{"formula": "BPS3", "sg": "P212121", "xc": "r2SCAN+rVV10", "heat of formation [eV/atom]": -0.32}
{"formula": "YNiGe", "sg": "Pnma", "xc": "DFT-r2SCAN", "V/N [Å3/atom]": 17.6}
{"formula": "Rb2NpF8", "sg": "I4/mmm", "xc": "DFT-r2SCAN", "V/N [Å3/atom]": 21.9}
{"formula": "FeAl3O6", "sg": "R-3", "xc": "r2SCAN+U", "remark": "the magnetic order is undecided", "largest local moment [μB]": 3.94, "μ_0M_s [T]": 0.65, "energy of the lowest non-ferromagnetic order relative to the ferromagnetic state [meV per magnetic atom]": -0.1}
{"formula": "Cs4CuO3", "sg": "C2/m", "xc": "DFT-r2SCAN", "net magnetic moment μ [Bohr magnetons per atom]": 0.00}
{"formula": "B2 ThTe", "xc": "DFT-r2SCAN", "heat of formation [eV/atom]": -1.24}
{"formula": "YOCl", "sg": "R-3m", "case": "orbitals: Cl O Y", "xc": "r2SCAN+D4", "Y-d weight at the CBM (freestanding layer) [%]": 84}
{"formula": "In3SbSe3", "sg": "R3m", "xc": "optB86b-vdW", "ρ [g/cm3]": 5.81, "ΔE vs. competing phases [meV per atom]": 160}
{"formula": "Li7O2Br3", "sg": "I4/mmm", "xc": "DFT-PBE", "ρ [g/cm3]": 2.62, "ΔE vs. competing phases [meV per atom]": 172, "E_coh per atom [eV/atom]": 3.34}
{"formula": "La3Pt2Sn3", "sg": "Cmcm", "xc": "DFT-PBE", "V/N [Å3/atom]": 26.5}
{"formula": "Sb(ClO2)Cl2", "sg": "C2/c", "xc": "r2SCAN+D4", "V/N [Å3/atom]": 25.4}
{"formula": "CsMnO2", "sg": "C2/c", "xc": "r2SCAN+U", "heat of formation [eV/atom]": -1.86}
{"formula": "SrZn2", "sg": "P42/mmc", "experimental value": "SrZn2 (Imma): volume 24.28 Å³/atom (diffraction)", "xc": "DFT-r2SCAN", "V/N [Å3/atom]": 25.2}
{"formula": "Ba2CuF6", "sg": "Cmce", "xc": "DFT-PBEsol", "ρ [g/cm3]": 5.61}
{"formula": "LiOH", "sg": "P4/nmm", "case": "compare: structure", "xc": "PBEsol against the same structure", "ΔE (PBEsol) with respect to the trial's reported lower-lying structure [meV per atom]": 7}
{"formula": "CoPt2Se4", "sg": "C2/m", "xc": "DFT-r2SCAN", "computed E_g [eV]": 0.00}
{"formula": "Li2TiO3", "sg": "C2/c", "xc": "DFT-PBE", "V/N [Å3/atom]": 10.6}
{"formula": "Sr3La2Pb3", "sg": "P63/mcm", "xc": "DFT-r2SCAN", "ρ [g/cm3]": 6.33, "ΔE vs. competing phases [meV per atom]": 43, "E_coh per atom [eV/atom]": 3.44, "total density of states (TDOS) at E_F [per eV per atom]": 0.17}
{"formula": "ZnBe2O3", "sg": "Cmc21", "xc": "the Bethe-Salpeter equation (on r2SCAN's bands)", "E_b^BSE (lowest singlet exciton) [eV]": 0.466, "energy offset ΔE of the lowest optically bright exciton from the lowest singlet state [meV]": 0.000, "total oscillator strength of the lowest bright exciton [per nm³]": 0.98, "f_osc (first bright exciton, optimal polarization) [per nm³]": 2.9, "singlet–triplet exchange splitting of the lowest exciton [meV]": 127.0}
{"formula": "CsPtSn", "sg": "F-43m", "xc": "DFT-r2SCAN", "V/N [Å3/atom]": 39.6}
{"formula": "LiAuTe", "sg": "P63mc", "case": "spin-paired calculation", "xc": "DFT-r2SCAN", "computed E_g [eV]": 0.00}
{"formula": "Rh3Tl2Pb", "sg": "P6/mmm", "xc": "DFT-r2SCAN", "ρ [g/cm3]": 12.32, "E_coh per atom [eV/atom]": 3.95, "total density of states (TDOS) at E_F [per eV per atom]": 0.43}
{"formula": "CrO(SO4)", "sg": "C2/c", "xc": "r2SCAN+U", "largest local moment [μB]": 1.81, "μ_0M_s [T]": 0.29, "abs((N_↑ − N_↓)/(N_↑ + N_↓)) at E_F [%]": 100, "energy of the lowest non-ferromagnetic order relative to the ferromagnetic state [meV per magnetic atom]": 1}
{"formula": "Na2Se2", "sg": "P63/mmc", "xc": "HSEsol", "computed E_g [eV]": 1.42}
{"formula": "zavaritskite (BiOF)", "sg": "P4/nmm", "xc": "DFT-PBE", "net magnetic moment μ [Bohr magnetons per atom]": 0.00}
{"formula": "Mn2OsPt", "sg": "I4/mmm", "xc": "DFT-PBE", "computed E_g [eV]": 0.00}
{"formula": "Li3AgO2", "sg": "Iba2", "xc": "DFT-r2SCAN", "net magnetic moment μ [Bohr magnetons per atom]": 0.00}
{"formula": "LiCaF3", "sg": "R3c", "xc": "DFT-HSE06", "computed E_g [eV]": 9.57}
{"formula": "zinc-blende CoO", "sg": "F-43m", "experimental value": "CoO (Fm-3m): density 6.438 g/cm³ (298 K)", "xc": "r2SCAN+U", "ρ [g/cm3]": 5.25}
{"formula": "CoFe2Se4", "sg": "I-4", "xc": "r2SCAN+rVV10", "heat of formation [eV/atom]": -0.28}
{"formula": "Fr2GeTe5", "sg": "I4/mcm", "case": "spin-paired calculation", "xc": "r2SCAN+rVV10", "modulus of rigidity [GPa]": 7.4, "modulus of elasticity in tension [GPa]": 19.5}
{"formula": "Ta3Mo2CN2", "sg": "I4/mmm", "xc": "DFT-PBE", "ρ [g/cm3]": 13.15, "ΔE vs. competing phases [meV per atom]": 44, "E_coh per atom [eV/atom]": 7.61, "total density of states (TDOS) at E_F [per eV per atom]": 0.32}